Simulation summary

| compound | space group | system | method | remark | computed bandgap energy [eV] | measured |
|---|---|---|---|---|---|---|
| Cd₂CoTeO₆ | P2₁/c, #14 | - | r2SCAN+U | - | 1.47 | - |
| SrZnPbAs2 | R-3m | - | HSE06 hybrid DFT | - | 0.40 | - |
| Ba₂Ti₃O₈ | Pmmn, #59 | - | HSE06 hybrid DFT | - | 3.86 | - |
| AgAu₂In₃O₆ | C2/m, #12 | - | HSE06 hybrid DFT | - | 1.21 | - |
| K₂Sn₂O₃ | R32, #155 | - | r2SCAN+rVV10 | - | 1.25 | - |
| MgZrO3 | R-3 | - | G0W0 with spin-orbit coupling | - | 7.03 | - |
| In₈SeS₅Cl₆ | Cm, #8 | - | r2SCAN+rVV10 | - | 1.89 | - |
| Sr7Pb2Nb2N6 | C2 | - | r2SCAN meta-GGA | - | 0.50 | - |
| SmAu4Si2 | Cmmm | - | r2SCAN meta-GGA | 4f levels left out | 0.00 | - |
| BaCu₆HgIn₆O₁₄ | R-3, #148 | - | HSE06 hybrid DFT | - | 1.68 | - |
| BiScS₂ | C2/c, #15 | - | HSE06 with spin-orbit coupling | - | 0.00 | - |
| PbSi₁₇O₃₆ | I-4, #82 | - | HSE06 hybrid DFT | - | 4.69 | - |
| K₁₅N₁₆O₁₆ClF₃₂ | Cm, #8 | - | r2SCANh | - | 3.41 | - |
| Ga₂AlRhO₆ | P2₁/m, #11 | - | HSE06 hybrid DFT | - | 3.50 | - |
| Hg₃(BF₄)₂S₂ | R-3m, #166 | - | HSE06+D3 | - | 4.77 | - |
| CuZrNS | R-3m | - | r2SCAN meta-GGA | - | 0.77 | - |
| Hg₄Zn₃BeSe₈ | P-4, #81 | - | G0W0 with spin-orbit coupling | - | 1.24 | - |
| RbCu₂TaTe₂Se₂ | Ama2, #40 | - | HSE06 hybrid DFT | - | 2.02 | - |
| Li₂CdSnS₄ | C222₁, #20 | - | HSE06 hybrid DFT | - | 3.18 | Li2CdSnS4 (Pmn21): band gap = 3.26 eV (powder, diffuse reflectance) |
| Hg₂AlBr₂Cl₃ | P2₁, #4 | - | HSE06 hybrid DFT | - | 3.44 | - |
| Mg23RuMo8O48 | R3 | - | HSE06 hybrid DFT | - | 2.04 | - |
| beta-CuGaO₂ | - | spin polarization neglected | HSE06+D3 | - | 1.01 | CuGaO2 (Pna21): band gap = 1.47 eV (powder, diffuse reflectance absorption edge) |
| Ac2FeAlO6 | Fm-3m | - | HSE06 hybrid DFT | - | 3.58 | - |
| LiAg3Mg4Zn4Al4O16 | C2/m | - | HSE06 hybrid DFT | - | 3.10 | - |